DFT results

[optB88-vdW] Ti2Cl3I3 (Amm2), +1% uniaxial strain along [100] (remark: doubtful): density of states N(E) averaged over approximately E_F ± 0.2 eV = 0.518 states/eV per atom
[r²SCAN] strontium titanate (P4mm, no. 99): formation energy = -3.5 eV per atom [measured: SrTiO3 (Pm-3m): formation enthalpy -1680.7 kJ/mol (298 K)]
[GGA-PBEsol] VW2NbC4 (Pmm2, no. 25), under 5 GPa pressure: volume per atom = 10 Å³ per atom
[PET-OMAD-S (machine-learned potential)] InAl2As2Sb (P3m1, no. 156): bulk modulus K = 54 GPa
[HSEsol] Cd2SeS, sheet: calculated bandgap energy = 1.2 eV
[GGA-PBEsol] WSiO4 (P4/mmm), at 5 GPa: density of states N(E) averaged over approximately E_F ± 0.2 eV = 0.503 states/eV per atom
[r²SCAN] LaAu2Si2 (I4/mmm, no. 139), (001) in-plane biaxial strain of -0.5%: density of states N(E) averaged over approximately E_F ± 0.2 eV = 0.257 states/eV per atom, strain energy per atom = 0.470 meV atom⁻¹, mean in-plane normal stress in the tension-positive convention = -0.844 GPa
[GGA-PBE] GaBSb2 (C2/m, no. 12): volume per atom = 20 Å³ per atom
[MS2] MgIn3 (I4/mmm, no. 139) (remark: doubtful: it includes the strain energy of another functional's geometry): formation energy = -0.1 eV per atom
[LDA] NiBNP (P-6m2, no. 187), cell parameters taken from FeBNP: magnetic moment = 0.0 μB/atom
[GFN1-xTB (tight binding)] WMoS2Se2 (P-6m2, no. 187), (0001) plane strained biaxially by -4.5%, remaining dimensions unchanged: calculated bandgap energy = 0.9 eV [measured: WMoS2Se2 (alloy, P63/mmc): optical gap 1.74 eV (nanostructure, UV-Vis absorbance)]
[BKS (force field)] silica (Pna21, no. 33), uniaxial strain ε = -0.8% along [001] (remark: doubtful: it relaxed to a cell whose proportions differ from the given one's by over 8%): volume per atom = 15 Å³ per atom [measured: unstrained SiO2 (P3221): volume 12.57 Å³/atom (diffraction)]
[PET-MAD-S 1.6 (machine-learned potential)] Cs2SBrF6 (Fm-3m, no. 225): formation energy = -2.0 eV per atom
[MACE-MPA-0 (machine-learned potential)] La2ScAlO6 (I4/m), +1.6% biaxial strain in the (001) plane, other dimensions held: strain energy per atom = 7.075 meV atom⁻¹, mean in-plane normal stress in the tension-positive convention = 5.554 GPa
[GGA-PBEsol] CsCl-type LaHg (Pm-3m): volume per atom = 28 Å³ per atom [measured: volume 28.25 Å³/atom (diffraction)]
[r²SCAN] Cd4HgS5 (Imm2, no. 44): volume per atom = 26 Å³ per atom
[MS2] L12 Pt3Mn (remark: doubtful): avg. Fermi velocity v_F = 4.354 10⁵ m/s
[GGA-PBEsol] TiTaRuAl (Pmmm, no. 47): bulk modulus K = 191 GPa
[vdW-DF-cx] cubic perovskite calcium titanate, (001) in-plane biaxial strain of +1%: calculated minimum direct band gap = 2.261 eV [measured: unstrained CaTiO3 (orthorhombic perovskite, Pnma): smallest direct gap 3.5 eV (Gamma-Gamma, approximate)]
[PET-OMat-S (machine-learned potential)] HgZnS2 (P3m1, no. 156), P3m1 site ordering, fraction of unlike pairs = 25%: volume per atom = 23 Å³ per atom
[PW91] hafnium germanate (Cmmm, no. 65), cell parameters taken from HfSiO4: m_h* (harmonic average over directions) = 1.671 m_e
[GGA-PBE] Cu3In5 (Pm): calculated bandgap energy = 0.0 eV
[PBE+U] zirconium germanate (P21/c, no. 14): m_h* (harmonic average over directions) = 1.875 m_e
[HSE06@PBE] ZnZrCSe (P3m1, no. 156): calculated minimum direct band gap = 1.272 eV